Computed values

rhombohedral potassium magnesium cadmium antimonide (KMg2Cd2Sb3) (#166) by DFT-HSE06 => theoretical smallest direct gap 0.818 eV, hole mass (harmonic mean over directions) 0.141 m_e
tetragonal K4SSe (#123) by PET-OMat-S (machine-learned potential) => lowest optical phonon at the zone centre (negative if imaginary) 75.23 cm⁻¹, mean lattice thermal conductivity at 300 K 1.794 W/(m K), lattice thermal conductivity across the c axis at 300 K 1.929 W/(m K), lattice thermal conductivity along the c axis at 300 K 1.522 W/(m K), mean lattice thermal conductivity at 300 K with a single isotope of each element 1.805 W/(m K)
orthorhombic W4GeSi7 (#25) by SCAN (remark: doubtful: it includes the strain energy of another functional's geometry) => formation energy -0.23 eV per atom
tetragonal Pt2CoIn intermetallic (#123) by DFT-r2SCAN => formation energy -0.28 eV per atom
tetragonal Mg3Ga intermetallic (#139) by PBEsol+SOC => density of states within about 0.2 eV of the Fermi level 0.408 states/eV per atom
MgTe (P42/mnm), at 1.5 GPa by DFT-HSE06 => theoretical band gap 3.42 eV; vs experiment: MgTe (zincblende, F-43m) at ambient pressure: band gap = 3.4 eV (direct, low temperature)
Cu2O (P43212) by r²SCAN+rVV10 => volume 12.4 Å³ per atom; vs experiment: Cu2O (Pn-3m): volume = 12.96 Å³/atom (diffraction)
monoclinic cadmium mercury zinc telluride (CdHg2ZnTe4) (#6) by AM05 (remark: doubtful: it includes the strain energy of another functional's geometry) => energy of mixing from Cd3ZnTe4 and Hg3ZnTe4 in the Pm structure 2.007 meV/atom
Nb5Ni (P4/mmm) by SevenNet-l3i5 (machine-learned potential) => volume 17.1 Å³ per atom; vs experiment: Nb5Ni (Fd-3m): volume = 16.44 Å³/atom (diffraction)
CdHg2STe2 (C222) by DFT-HSE06 => formation energy -0.24 eV per atom
rhombohedral Ta2W4Mo intermetallic (#166), -0.8% uniaxial strain along [0001] by DFT-HSE06 => density of states within about 0.2 eV of the Fermi level 0.302 states/eV per atom, energy relative to the unstrained cell 0.899 meV/atom, uniaxial stress, positive in tension -2.271 GPa
monoclinic strontium hafnium platinum oxide (Sr2HfPtO6) (#12) by RS-DDH => theoretical band gap 3.73 eV
trigonal Na3ClBr2 (#164) by DD-r²SCANH => theoretical band gap 7.41 eV
aluminum arsenide (AlAs), +1% biaxial strain in the (111) plane by PBEsol+D4 => volume 22.8 Å³ per atom; vs experiment: unstrained AlAs (F-43m): volume = 22.67 Å³/atom (diffraction)
Sr2Pb4Te5S (C2/m), on the lattice of Sr2Sn4Te5S by r²SCAN+rVV10 => theoretical smallest direct gap 1.515 eV
orthorhombic NiCu3Al2 intermetallic (#65) by DFT-r2SCAN (remark: without LO-TO splitting) => highest zone-center phonon 336 cm⁻¹
rhombohedral BaCuZnAl intermetallic (#160) by DFT-PBEsol => resistivity times mean free path, ρλ (mean over directions) 16.39 10⁻¹⁶ Ω m², resistivity times mean free path, ρλ (in the basal plane) 14.95 10⁻¹⁶ Ω m², resistivity times mean free path, ρλ (along c) 20.29 10⁻¹⁶ Ω m², Poisson's ratio (Hill average) 0.295, longitudinal speed of sound in a polycrystal 3.925 km/s, transverse speed of sound in a polycrystal 2.115 km/s
rhombohedral SrCO3 (#160), +2% uniaxial strain along [1-100] by PBEsol+D3(BJ) => volume 12.1 Å³ per atom; vs experiment: unstrained SrCO3 (Pnma): volume = 12.95 Å³/atom (diffraction)
rhombohedral NiAu2In4 intermetallic (#166) by PBEsol+DMFT => theoretical band gap 0.00 eV
tetragonal scandium indium yttrium nitride (Sc2InY2N5) (#107) by DFT-HSE06 => volume 12.9 Å³ per atom
rhombohedral Al5NP4 (#160) by DFT-HSE06 => volume 18.4 Å³ per atom
Ta2Nb2Co4Si3Ge (I-42m) by PET-OMat-S (machine-learned potential) => formation energy -0.57 eV per atom
tetragonal copper cadmium aluminum selenide (CuCd2AlSe4) (#121) by optB88-vdW (remark: doubtful: it includes the strain energy of another functional's geometry) => formation energy -0.62 eV per atom
coloradoite (HgTe), -1.2% biaxial strain in the (001) plane by DFT-PBEsol => volume 34.3 Å³ per atom; vs experiment: unstrained HgTe (F-43m): volume = 33.85 Å³/atom (diffraction)